DFT results

| formula | symmetry | functional | ΔE_f [eV/atom] | experimental value |
|---|---|---|---|---|
| BaUSi2O8 | Cmcm | DFT (r2SCAN) | -3.23 | - |
| orthorhombic ordered Mg₀.₅Hg₀.₅Se | Pmn2₁, orthorhombic | DFT (r2SCAN) | -0.85 | - |
| rock-salt VC | Fm-3m | DFT (r2SCAN) | -0.53 | formation enthalpy = -101.7 kJ/mol (NaCl type, 298 K) |
| orthorhombic Mo₂Ni₆P₃ | Pmmn, orthorhombic | DFT (r2SCAN) | -0.48 | - |
| MoNi9Ga2 | P4/mmm | DFT (r2SCAN) | -0.21 | - |
| orthorhombic ZrCoZn | Cmcm, orthorhombic | DFT (r2SCAN) | -0.30 | - |
| TaAlGe | Fdd2 | DFT (r2SCAN) | -0.30 | - |
| trigonal Sc₂Ti₄O₉ | P3̄c1, trigonal | DFT (r2SCAN) | -3.34 | - |
| tetragonal CuN₃ | I4₁/amd, tetragonal | r2SCAN+rVV10 | 0.56 | formation enthalpy = 281 kJ/mol |
| D03 Fe₃Ge | - | DFT (r2SCAN) | -0.01 | - |
| tetragonal BaTa₂Nb₂O₆ | P4/mmm, tetragonal | DFT (r2SCAN) | -2.68 | - |
| orthorhombic Sc₃MnC₄ | Immm, orthorhombic | DFT (r2SCAN) | -0.55 | - |
| orthorhombic TaMo | Cmmm, orthorhombic | DFT (r2SCAN) | -0.10 | - |
| tetragonal Fe₃Ni₁₂Zn | P4/mmm, tetragonal | DFT (r2SCAN) | -0.13 | - |
| orthorhombic K₂HfO₃ | Pnma, orthorhombic | DFT (r2SCAN) | -2.74 | - |
| Ti5VC3 | C2/m | DFT (r2SCAN) | -0.70 | - |
| tetragonal PbBi₂Nb₂O₉ | I4/mmm, tetragonal | DFT (r2SCAN) | -2.13 | - |
| Mn4FeCo3 | Immm | DFT (r2SCAN) | -0.17 | - |
| Sc7Si2Te2 | Imm2 | DFT (r2SCAN) | -0.87 | - |
| hexagonal Ga₂(HPO₃)₃ | P6₃/m, hexagonal | DFT (r2SCAN) | -1.84 | - |
| tetragonal Ga₄GeSb₂Se | I4̄2m, tetragonal | r2SCAN+rVV10 | -0.25 | - |
| YNi4Si | Cmmm | DFT (r2SCAN) | -0.59 | - |
| orthorhombic MgCuGa | Amm2, orthorhombic | DFT (r2SCAN) | -0.18 | - |
| cubic ordered GaSb₀.₂₅As₀.₇₅ | P4̄3m, cubic | r2SCAN+rVV10 | -0.35 | - |